With SevenNet-l3i5 (machine-learned potential), we obtain for ordered Cs0.5Rb0.5LaO2 (#187) a volume of 20.8 Å³/atom. With rVV10, we obtain for YBr3 (#148) a volume of 34.2 Å³/atom. Calculations on LuSeH (P-6m2) with HSE06 yield a volume of 15.6 Å³/atom. Calculations on ErCu2Si2 (I4/mmm) with PBEsol yield a volume of 15.2 Å³/atom. Calculations on Mg2Pd3Sn (#164) with PBEsol yield a volume of 16.1 Å³/atom. Calculations on Pd5Se (#12) with r²SCAN+SOC yield a volume of 15.4 Å³/atom. Calculations on InAs (P42/mnm) with r2SCAN yield a volume of 30.0 Å³/atom. When InAs (F-43m) is measured, the volume is 27.79 Å³/atom (diffraction). Calculations on Y2Pd5Si2 (#123) with LDA yield a volume of 16.2 Å³/atom. With PET-OMat-S (machine-learned potential), we obtain for CrIn2Se2S2 (#74) a volume of 24.2 Å³/atom. With BEEF-vdW, we obtain for Co2FeNi (Pmm2) a volume of 11.2 Å³/atom. Calculations on NiGeP3 (#9) with r²SCAN+rVV10 yield a volume of 15.8 Å³/atom. With PBEsol, we obtain for CaMnF6 (C2/m) a volume of 15.4 Å³/atom. With MACE-MPA-0 (machine-learned potential), we obtain for RhPt4 (I4/m) a volume of 15.4 Å³/atom. With PET-OMAD-S (machine-learned potential), we obtain for BeZnHg3Te5 (Pm) a volume of 30.6 Å³/atom. With r2SCAN, we obtain for La3YSi4 (#38) a volume of 24.9 Å³/atom. Calculations on ordered In0.5Ga0.5VO4 (#3) with PBEsol yield a volume of 10.3 Å³/atom. With EAM (force field), we obtain for TiW3 (R-3m) a volume of 16.3 Å³/atom. With r2SCAN, we obtain for PtPd2Ge4 (P-1) a volume of 17.1 Å³/atom. Calculations on NaLiMnBr2Cl2 (#6) with HSE06 yield a volume of 24.5 Å³/atom. With r2SCAN, we obtain for InGa2Al3Sb2P4 (#1) a volume of 23.8 Å³/atom. Calculations on TiCu3AgAl (#38) with PET-MAD-S 1.6 (machine-learned potential) yield a volume of 13.7 Å³/atom. Calculations on Pd3CuZn (#63) with r²SCAN+SOC yield a volume of 13.8 Å³/atom. Calculations on CoFePtNi (#10) with EAM (force field) yield a volume of 11.7 Å³/atom. With PBEsol, we obtain for BaPd2Ge (#194) a volume of 22.8 Å³/atom. Calculations on Mo2C (#162) with PBEsol yield a volume of 12.2 Å³/atom. With SOGGA, we obtain for Ti6Ru4CuRh (I4/mmm) a volume of 14.1 Å³/atom. With r2SCAN, we obtain for ordered RbAl0.5In0.5BiH (#6) a volume of 29.7 Å³/atom. Calculations on ordered WTe1.25S0.75 (#8) with rVV10 yield a volume of 23.7 Å³/atom. With SCAN, we obtain for CsICl6 (#166) a volume of 32.1 Å³/atom. Calculations on Fe4Sn3Ge (P4/mmm) with r2SCAN yield a volume of 14.0 Å³/atom. With PBEsol, we obtain for La4Co2Zn2Cd (#10) a volume of 22.9 Å³/atom. Calculations on PdPtNi6B4 (Amm2) with PET-OMat-S (machine-learned potential) yield a volume of 9.7 Å³/atom.